DFT results

r2SCAN meta-GGA run on AuPt3Sn8 [R-3, no. 148], external pressure of 4.5 GPa finished: volume = 22.9 Å^3/atom
BEEF-vdW run on AgGa2Sc2 [P4/mbm, no. 127] finished: volume = 19.5 Å^3/atom
AM05 run on NiAs-type vanadium monosulfide [P6_3/mmc, no. 194] finished: volume = 12.7 Å^3/atom; vs measured: volume = 14.21 Å³/atom (diffraction)
HSE06 hybrid DFT run on ordered Ba0.75Ca0.25Se [P4/mmm, no. 123] finished: volume = 34.2 Å^3/atom
CHGNet 0.3.0 (machine-learned potential) run on AuCuLi8 [I4_1/a, no. 88], -1% biaxial strain parallel to (001) finished: volume = 16.0 Å^3/atom
HSEsol run on Ca2Cr2Cu2S5Te [Pm, no. 6] finished: volume = 18.8 Å^3/atom
DFT (PBEsol) run on MoNbPt6 [P4/mmm, no. 123], -0.5% biaxial strain parallel to (001) finished: volume = 15.2 Å^3/atom
DFT (PBEsol) run on FeNi2Pd3 [Cmmm, no. 65] finished: volume = 12.8 Å^3/atom